First-principles data

At the r2SCAN+rVV10 level, BaFe2Se3 (space group Pm) shows a maximum phonon wavenumber of 302 cm-1, a maximum ωLO(Γ) of 302 cm-1, an arithmetic mean of the phonon frequencies of 144 cm-1, a ΘD from the first moment of the phonon DOS of 277 K, a maximum phonon gap of 12 cm-1 and a vibrational energy at 0 K of 26.8 meV per atom. As measured, BaFe2Se3 (Pnma) has a Debye temperature of 183 K (polycrystal, calorimetric, T^3 term of a T^3 + T^5 fit to low-temperature heat capacity).
According to r2SCAN, Lu6UO12 (space group R-3) has an electron–LO-phonon coupling constant αe of 11.5, a dimensionless Fröhlich hole–phonon coupling constant of 4.93, a stabilisation energy of the hole polaron of 336 meV and an effective LO phonon energy ħω_LO of 63 meV.
At the r2SCAN level, MoO3 (space group R3c) shows a Psp of 101 μC/cm2, a switching energy barrier ΔE (upper limit) of 91.5 meV per atom, an upper bound to the double-well depth of the polar distortion of 91.5 meV per atom, an upper limit of the intrinsic coercive field of 17.8 MV/cm and an energy of the nonpolar reference structure relative to the polar phase of 91.5 meV per atom.
At the PBEsol + SOC level, Ba4PtGa3 (space group Pmm2) shows a Drude plasma energy of 2.2 eV, an rms Fermi velocity of 0.27 ×10⁶ m/s, a total density of states at EF (spin up + spin down) of 0.85 per eV per atom, an electron–phonon coupling constant λ of 0.81, a transport e-ph coupling strength (λtr) of 0.79 and a phonon energy at which the cumulative transport electron-phonon coupling reaches half its total of 6.6 meV.